{"formula": "Si₇O₂N₇H₃", "sg": "P1", "xc": "PBEsol", "formation energy [eV per atom]": -1.22}
{"formula": "CaBr2", "sg": "P-3m1", "xc": "PBE", "formation energy [eV per atom]": -2.07, "measured": "CaBr2 (Pnnm): formation enthalpy -162.2 kcal/mol, or -2.3446 eV/atom (298 K)"}
{"formula": "magnesium phosphide (MgP₂)", "sg": "Pna2₁", "xc": "r2SCAN", "volume [Å3/atom]": 23.1}
{"formula": "cubic perovskite RbCdCl₃", "xc": "r2SCAN", "formation energy [eV per atom]": -1.75, "measured": "RbCdCl3 (Pnma): formation enthalpy -856.3 kJ/mol (by solution calorimetry)"}
{"formula": "η-Mn₃N₂", "case": "transition: Néel", "xc": "PBE linear response, Monte Carlo", "Néel temperature from linear-response theory [K]": 1119, "measured": "Néel temperature 925 K (η, approximate)"}
{"formula": "BHF₂", "sg": "P3₁21", "xc": "optB86b-vdW", "ρ [g/cm^3]": 1.62, "E_hull (compound itself excluded from the hull) [meV per atom]": 38}
{"formula": "potassium molybdenum chloride (K₂MoCl₆)", "sg": "I4/mmm", "xc": "r²SCAN+U+rVV10", "formation energy [eV per atom]": -1.67, "measured": "K2MoCl6 (Fm-3m): formation enthalpy -1464 kJ/mol, or -1.686 eV/atom"}
{"formula": "barium tantalum silver phosphide (Ba₂TaAg₃P₄)", "sg": "P4₂/nnm", "xc": "r2SCAN", "calculated band-gap energy [eV]": 0.00}